Calculated properties

Q: What does r²SCAN+D3(BJ) give for InTaSe4 in P-6m2?
A: The formation enthalpy is -0.52 eV per atom.

Task: estimate the GFN1-xTB (tight binding) result for Ga3AlAs4 in I-42m (+1.5% biaxial strain in the (100) plane, other dimensions held).
Answer: lowest ω_opt(Γ) (< 0 if imaginary) 63.20 cm-1

Q: What does PET-MAD-S 1.6 (machine-learned potential) give for lithium bismuthate (LiBiO₃) in No. 14 (remark: without LO-TO splitting)?
A: The maximum zone-center phonon frequency (no LO-TO splitting) is 708 cm-1.

Task: estimate the PBE result for Cs2PdC2 in P-3m1.
Answer: hole effective mass (harmonic mean over directions) 0.598 m₀

Q: What does PBE give for Co4 Ge1 P8 in No. 88?
A: The unit-cell edge length a is 11.00 angstrom and the lattice parameter c is 6.266 angstrom.

Q: What does r2SCAN give for 2H-silver cobaltite in No. 194 ((0001) plane strained biaxially by +0.75%) (remark: without LO-TO splitting)?
A: The maximum zone-center phonon frequency (no LO-TO splitting) is 673 cm-1.

Task: estimate the PBE result for MgPt in P213 (-1.5% biaxial strain in the (001) plane, other dimensions held).
Answer: density of states within about 0.2 eV of the Fermi energy 0.402 states/eV per atom, energy relative to the unstrained structure 6.100 meV atom⁻¹ and average of the two in-plane principal stresses (tension taken as positive) -4.105 GPa

Task: estimate the PET-OMat-S (machine-learned potential) result for Ni1 Se2 Zn1 in No. 166 (ε_biax = -2.4% in the (0001) plane, all other strains zero).
Answer: energy relative to the unstrained structure 11.45 meV atom⁻¹ and average of the two in-plane principal stresses (tension taken as positive) -4.573 GPa

Task: estimate the SCAN result for MgTi2O4 in Fd-3m (-2.4% biaxial strain in the (001) plane).
Answer: density of states within about 0.4 eV of the Fermi energy 0.564 states/eV per atom

Q: What does PBE give for Al6 Nb1 Ti1 in No. 65?
A: The V/N is 16.0 Å^3/atom.

Task: estimate the PBE+D3(BJ) result for Sc2S2Se in P-3m1 (remark: doubtful).
Answer: CBM effective mass 1.31 m₀

Task: estimate the PBEsol result for C2 In1 Mg1 Mn6 in No. 225 (ISPIN = 1).
Answer: density of states within about 0.2 eV of the Fermi energy 1.941 states/eV per atom and energy referenced to the solution from a ferromagnetic initial guess 177.4 meV per Mn atom

Task: estimate the SevenNet-0 (machine-learned potential) result for NaCl-type gallium mononitride.
Answer: V/N 9.8 Å^3/atom
Experimentally, GaN (P63mc) has a volume of 11.52 Å³/atom (diffraction).

Task: estimate the PBEsol result for a two-dimensional structure of lead monoselenide (PbSe) (same cell size and shape as SnSe).
Answer: average nearest-neighbor distance ⟨dNN⟩ 2.809 angstrom, height difference Δz between the highest and lowest atoms 2.842 angstrom and mean bond length between the Pb site and its 5 nearest neighbours 2.953 angstrom

Task: estimate the CHGNet 0.3.0 (machine-learned potential) result for As2 Au1 K5 in No. 194 ((101̄0) plane strained biaxially by -0.8%).
Answer: V/N 34.9 Å^3/atom
When unstrained As2 Au1 K5 (P63/mmc) is measured, the volume is 34.15 Å³/atom (diffraction).

Q: What does PET-OMat-S (machine-learned potential) give for Au1 Mn1 Si1 in No. 216 (remark: without LO-TO splitting)?
A: The maximum zone-center phonon frequency (no LO-TO splitting) is 222 cm-1.

Task: estimate the PBEsol result for wurtzite AlSb in P63mc (+0.5% biaxial strain in the (11-20) plane).
Answer: strain perpendicular to the (112̄0) plane -0.330 %

Task: estimate the r2SCAN result for O6 Si2 Ti1 in No. 5 (remark: doubtful).
Answer: CBM effective mass 6.54 m₀

Q: What does SevenNet-0 (machine-learned potential) give for Mo1 Nb3 S7 Se1 in No. 156 (remark: doubtful: it includes the strain energy of another functional's geometry)?
A: The formation enthalpy is -0.95 eV per atom.

Q: What does PBE give for C1 Mn1 O1 Si1 in No. 8?
A: The V/N is 11.3 Å^3/atom.

Q: What does PBE give for Mo1 Si4 Ta3 in No. 6?
A: The formation enthalpy is -0.36 eV per atom.

Task: estimate the GFN1-xTB (tight binding) result for WZ indium monophosphide ((0001) plane strained biaxially by -2%).
Answer: lowest ω_opt(Γ) (< 0 if imaginary) 43.53 cm-1

Task: estimate the RPBE result for elemental bismuth (Bi) in No. 225.
Answer: N(EF) 0.723 states/eV per atom and Fermi-surface average of vF 12.26 10⁵ m/s

Q: What does PBE+U give for O9 Pb2 Sn1 Zr3 in No. 164?
A: The CBM effective mass is 0.31 m₀.

Q: What does PBE give for Ba1 Bi2 Re1 in No. 119?
A: The V/N is 30.8 Å^3/atom.

Task: estimate the HSE06@PBE result for wurtzite AlN in P63mc (+3.6% biaxial strain in the (0001) plane).
Answer: theoretical smallest valence-to-conduction band gap at the same k-point 4.767 eV
Measurements on unstrained AlN (P63mc) find a band gap of 6.3 eV (direct).

Q: What does r2SCAN give for Nb1 Sb1 Te4 in No. 74?
A: The V/N is 33.1 Å^3/atom.

Task: estimate the PET-OMAD-S (machine-learned potential) result for Ga2 P1 Sb1 in No. 156.
Answer: V/N 24.1 Å^3/atom

Task: estimate the PET-MAD-S 1.6 (machine-learned potential) result for a two-dimensional structure of arsenious sulfide (As₂S₃) (uniaxial ΔL/L0 = -1% along the in-plane direction orthogonal to a shortest lattice vector) (remark: doubtful: it relaxed to a cell whose proportions differ from the given one's by over 8%).
Answer: energy relative to the unstrained structure 0.164 meV atom⁻¹ and uniaxial stress (tension positive) -0.121 N/m

Q: What does PBEsol give for Hf2Zr3O10 in C2/m (remark: doubtful)?
A: The hole effective mass (harmonic mean over directions) is 0.703 m₀.

Q: What does PBE+U give for Ir4 Mn3 O12 Sr1 in No. 204?
A: The unit-cell edge length a is 7.673 angstrom.

Q: What does PBEsol give for C6 Hf1 Mo3 Ta2 in No. 6 (shear strain of +3.6% between the [001] and [010] directions)?
A: The average nearest-neighbor distance ⟨dNN⟩ is 2.146 angstrom, the minimum first-shell coordination distance d_min of Ta is 2.141 angstrom and the longest Ta bond length in the first coordination shell is 2.264 angstrom.